Computed values

With r2SCAN+D3(BJ), we obtain for C5H5BrClN in Pca21 (at 1 GPa) a longest H–X distance (X = first-shell neighbor) of 1.082 Å and a dilatation ΔV/V of -5.892 %.
Calculations on MnMoIr6 in P-6m2 (↑↑↓ spin order) with DFT (PBEsol) yield a net magnetic moment μ of 0.12 Bohr magnetons per atom.
With HSEsol, we obtain for Ni6CuAgGa4 in I4/mmm a calculated band gap of 0.00 eV.
With HSE06+D3(BJ), we obtain for Pd3Sb2S8 in P-3m1 a heat of formation of -0.29 eV/atom.
Calculations on CrRu3 in Pm-3m (on the lattice of CrCo3) with r2SCAN meta-GGA yield a bulk modulus K of 894 GPa.
With DFT-LDA, we obtain for α-chromium (ε_biax = +1% in the (001) plane) a calculated band gap of 0.00 eV. As measured, unstrained Cr (Im-3m) has a band gap of 0 eV (a metal, no gap).
With r2SCAN meta-GGA, we obtain for Ce2PdGe in P21/m a net magnetic moment μ of 0.55 Bohr magnetons per atom.
With HSE06+D3, we obtain for xenon in P63/mmc a calculated min. direct gap of 7.382 eV and a mh* (harmonic average over directions) of 2.216 m₀. In experiments on Xe (solid, Fm-3m), the band gap is 9.28 eV (exciton absorption spectrum).
Calculations on SnMo3SSe7 in Pm with r2SCAN+D3(BJ) yield a density of electronic states g(E) within roughly 0.4 eV on either side of the Fermi level of 0.233 states/eV per atom.
With r2SCAN+rVV10, we obtain for C20H16Br2 in P-1 a volume per atom of 10.1 Å3/atom. In the lab, C20H16Br2 (P-1) shows a volume of 10.60 Å³/atom (133 K, diffraction).
With WC, we obtain for Fe2PtPdNi4 in Pmm2 (remark: doubtful: it includes the strain energy of another functional's geometry) a heat of formation of -0.09 eV/atom.
Calculations on NpH3 in P-3m1 with HSE06 hybrid DFT yield a net magnetic moment μ of 0.00 Bohr magnetons per atom.
Calculations on MgZrTe2 in P63/mmc (pressurized to 0.5 GPa) with HSE06 hybrid DFT (remark: doubtful) yield an electron band mass of 0.14 m₀.
With r2SCAN meta-GGA, we obtain for LaZnSn2 in P21/m (remark: doubtful: it includes the strain energy of another functional's geometry) a heat of formation of -0.50 eV/atom.
With r2SCAN meta-GGA, we obtain for B4N2PSb in Cm (ε_biax = -3% in the (100) plane) a density of electronic states g(E) within roughly 0.2 eV on either side of the Fermi level of 0.091 states/eV per atom.
With DD-r2SCANH, we obtain for Li7TaO6 in R3 (applied [11-20]–[1-100] shear of +4.5%) a calculated band gap of 7.57 eV.